Simulation summary

* AlNbO₄ (aluminum niobium oxide) (space group Cmmm): r2SCAN density 4.932 g/cm³, mean distance to the nearest neighbour 1.939 Å, lattice constant a 6.380 Å, lattice constant b 6.499 Å, lattice constant c 2.986 Å, shortest distance from Al to another atom 1.931 Å
* SiSn (space group P6̄m2), at 1 GPa: HSE06 theoretical band gap 0.7 eV
* Pd₅AgS (palladium silver sulfide) (space group P4/mmm), on the lattice of Pd5AgSe: PBEsol (remark: doubtful) density of states within about 0.2 eV of the Fermi level 0.566 states/eV per atom
* TmBi2O4Br (space group P4/mmm), +1.5% biaxial strain in the (001) plane, other dimensions held: PBEsol+U (remark: doubtful: the cells may be in different spin or electronic states, so their differences needn't come from the stated change) energy relative to the unstrained cell -127.2 meV/atom
* NbMoGe2 (space group Imm2): PBEsol bulk modulus 176 GPa
* intermetallic Hf₆NiAl₂ (space group P6̄2m): optB86b-vdW (remark: doubtful: it includes the strain energy of another functional's geometry) formation energy -0.3 eV per atom
* InAuSn (space group I4/mmm): LDA volume 22 Å³ per atom
* intermetallic Ir₃Pb₂Al (space group P4/mmm): PBEsol volume 17 Å³ per atom
* Sn₃Si₄C₃ (space group Cm): PBEsol theoretical band gap 0.0 eV
* intermetallic CaPd₃Au₂ (space group P6/mmm): WC (remark: doubtful: it includes the strain energy of another functional's geometry) formation energy -0.4 eV per atom
* intermetallic TaCo₂Al (space group Fm3̄m), -2.25% uniaxial strain along [110], other dimensions held: WC net magnetic moment 0.5 μB per atom [observed: unstrained TaCo2Al (L2_1, Fm-3m): saturation moment per atom 0.375 μB]
* BeMg₃Se₂Te₂ (space group R3m): PBEsol lowest optical phonon at the zone centre (negative if imaginary) 33.60 cm⁻¹
* Mg₄CdZnS₆ (magnesium cadmium zinc sulfide) (space group P2/m): r2SCAN volume 18 Å³ per atom
* Ge₃Si (space group P4̄m2), -1.5% uniaxial strain along [001]: r2SCAN mean transverse strain 0.384 %
* Y₂Sc₂GaN₅ (yttrium scandium gallium nitride) (space group Immm): PET-OMAD-S (machine-learned potential) (remark: without LO-TO splitting) highest zone-center phonon frequency 649 cm⁻¹
* intermetallic Ti₂NiAu (space group P4mm): HSE06 (remark: without LO-TO splitting) highest zone-center phonon frequency 314 cm⁻¹
* BaMg2Sb2O8 (space group R-3): HSE06 theoretical band gap 4.0 eV
* Ga₂InN₂Sb (space group Cm): HSE06 (remark: doubtful) density of states within about 0.4 eV of the Fermi level 0.123 states/eV per atom
* ScRhCuSi (scandium rhodium copper silicide) (space group F4̄3m): LDA volume 14 Å³ per atom
* In₂ZnS₂Se₂ (space group P1), at 8 GPa: PBEsol lowest optical phonon at the zone centre (negative if imaginary) 67.48 cm⁻¹
* CoAgTe₄ (cobalt silver telluride) (space group P2/m): BEEF-vdW volume 27 Å³ per atom
* epsilon-SnAg₃ (space group Pmmn): MS-B86bl volume 19 Å³ per atom [observed: volume 18.49 Å³/atom (diffraction)]
* Ni₃InC (nickel indium carbide) (space group Pm3̄m): SevenNet-l3i5 (machine-learned potential) longitudinal speed of sound in a polycrystal 5.448 km/s, transverse speed of sound in a polycrystal 2.419 km/s, elastic Debye temperature 359.4 K
* c-BN, +2.4% uniaxial strain along [111]: r2SCAN volume 6 Å³ per atom [observed: unstrained BN (F-43m): volume 5.91 Å³/atom (diffraction)]
* Li₅HF₄ (space group R3̄m), +3% biaxial strain in the (0001) plane: RS-DDH theoretical band gap 8.6 eV
* Ca₂C₄N₄Se₃S (space group P1): HSE06 mean distance from Se to its nearest neighbour 1.776 Å
* orthorhombic NiGe, +1.5% uniaxial strain along [010]: PBEsol (remark: doubtful) energy relative to the unstrained cell 0.628 meV/atom
* Cu₂CaSiTe₄ (space group I4̄2m): LDA volume 28 Å³ per atom
* AlSiAs (space group Cm): PBEsol (remark: doubtful) mean electronic relative permittivity 11.14, long-wavelength refractive index (mean over directions) 3.337
* CdNa₂STe (space group P3m1): mBJ mean electron effective mass 0.23 electron masses
* intermetallic CaCdBi (space group I4/mmm): r2SCAN (remark: without LO-TO splitting) highest zone-center phonon frequency 177 cm⁻¹
* RbK₄AuP₂ (rubidium potassium gold phosphide) (space group R3̄m): WC (remark: doubtful: it includes the strain energy of another functional's geometry) formation energy -0.4 eV per atom